DFT results

| formula | space group | system | measured | method | remark | result |
|---|---|---|---|---|---|---|
| Sb2B3N5 | I-4m2, No. 119 | - | - | GGA-PBEsol | - | min. optical phonon freq. at Γ (imag. as negative) -112.6 1/cm |
| nickel tantalate | Cmmm, No. 65 | - | - | HSE | not the ground state | magnetization M 0.22 μB per atom |
| Hf4N3 | C2/m, No. 12 | - | - | r2SCAN+SOC | - | density of states within about 0.2 eV of the Fermi energy 0.352 states/eV per atom |
| MgSn2Sb2 | R-3m, No. 166 | - | - | LDA (VWN) | - | density of states within about 0.2 eV of the Fermi energy 0.283 states/eV per atom |
| C10H4N4S4 | P2_1/c, No. 14 | - | volume 13.06 Å³/atom (291 K, diffraction) | PET-MAD-S 1.6+D3(BJ) (machine-learned potential) | - | volume per atom 13.1 A^3/atom |
| Sc4SnSe3 | Cmmm, No. 65 | on the lattice of Sc4GeSe3 | - | MVS | - | density of states within about 0.2 eV of the Fermi energy 0.409 states/eV per atom |
| dihafnium silicide | I4/mcm, No. 140 | -3% uniaxial strain along [100] | - | HSE | - | density of states within about 0.2 eV of the Fermi energy 0.281 states/eV per atom |
| C10H10Cl4N2Pt | C2/m, No. 12 | at 1.5 GPa | - | DD-r2SCANH | - | theoretical smallest direct gap 3.157 eV |
| Bi2RuScO6 | P4/mmm, No. 123 | on the lattice of Bi2RuFeO6 | - | GGA-PBEsol | - | density of states within about 0.2 eV of the Fermi energy 0.452 states/eV per atom |
| ordered AgInSe1.25S0.75 | P1, No. 1 | -2% biaxial strain in the (001) plane | - | evGW0@PBEsol | - | theoretical smallest direct gap 0.882 eV |
| SbGaO2Se | P4mm, No. 99 | +1.5% biaxial strain in the (001) plane, other dimensions held | - | HSE | - | theoretical smallest direct gap 2.352 eV; median of the optical transition energies 5.513 eV; E_strain 6.309 meV/atom; avg. in-plane stress (+ = tension) 4.147 GPa |
| Ca2SrUO6 | R-3, No. 148 | - | - | r²SCAN | - | min. optical phonon freq. at Γ (imag. as negative) 125.1 1/cm; orientationally averaged electronic relative permittivity ε_r,∞ 3.682; static refractive index n(0) averaged over directions 1.919; optical anisotropy Δn (n_e − n_o) 0.071 |